Eu2(CN2)Cl2 (C2/m): theory against experiment

Volume. Experiment gives 20.79 Å³/atom (diffraction). Calculations give 20.5 Å³/atom with r2SCAN, 20.92 Å³/atom with PBE, 20.94 Å³/atom with PET-OMat-S (machine-learned potential), 20.67 Å³/atom with MACE-MPA-0 (machine-learned potential) and 19.42 Å³/atom with PBEsol.